Computed values

[PET-OMat-S (machine-learned potential)] MoPt2 [Cmmm, #65]: volume = 15.6 Å³/atom; vs expt.: MoPt2 (Immm): volume = 14.77 Å³/atom (diffraction)
[DFT (PBEsol)] PdNiGe [P4/nmm], Ga substituting for Ni, 1 in 8: energy of substitution = 1.93 eV
[r2SCAN meta-GGA] SrCaLa2In4 [R-3m, #166]: a = 5.591 Å, c lattice constant = 27.46 Å
[DFT (PBEsol)] Ge2STe, two-dimensional (2D) nanosheet (remark: doubtful): VBM depth below vacuum = 4.28 eV
[DFT (PBEsol)] Al5P2As3 [C2], (100) surface, 4.4 Å film: γ_surf = 1.49 J m-2
[r2SCAN meta-GGA] NaScIn2Cl6 [R3, #146]: a = 7.336 Å, c lattice constant = 17.64 Å
[r2SCAN meta-GGA] Ni3Sn7 [Im-3m]: a = 9.344 Å
[HSE12] Cu2AsSe2S [Cmc21], (010) surface, 3.7 Å film: theoretical VBM–CBM gap = 0.00 eV